[PBE] Na2Au [I4/mcm]: mean atomic volume = 25.8 Å^3/atom; vs experiment: volume 25.31 Å³/atom (diffraction)